Calculated properties

| Crystal | Space group | System | Theory | Remark | Highest optical phonon frequency at Γ [cm⁻¹] | observed |
|---|---|---|---|---|---|---|
| LuBaO2I | No. 63 | - | PBEsol | doubtful; without LO-TO splitting | 592 | - |
| HfO2 | No. 137 | -1% uniaxial strain parallel to [001] | PBEsol | without LO-TO splitting | 676 | unstrained HfO2 (P21/c): highest zone-centre phonon = 773 cm⁻¹ (Raman scattering) |
| Cs2AgGaF6 | Fm-3m | - | MACE-MPA-0 (machine-learned potential) | without LO-TO splitting | 466 | - |
| AgTi | No. 221 | at the lattice parameters of LuAg | PBE | without LO-TO splitting | 96 | - |
| ordered Si0.5Ge0.5 | No. 166 | (10-10) biaxial strain, ε∥ = +3%, ε⊥ = 0 | PET-OMat-S (machine-learned potential) | without LO-TO splitting | 449 | Si0.5Ge0.5 (diamond-type random alloy, Fd-3m): highest zone-centre phonon = 490 cm⁻¹ (film, 300 K, Raman scattering) |
| Al4SbPAs2 | Pm | +1.5% uniaxial strain along [001] | PBE | without LO-TO splitting | 386 | - |
| TiSiTe | - | 2D form | PET-MAD-S 1.6 (machine-learned potential) | without LO-TO splitting | 361 | - |
| PbLi4Se2I2 | No. 123 | - | PET-MAD-S 1.6 (machine-learned potential) | without LO-TO splitting | 417 | - |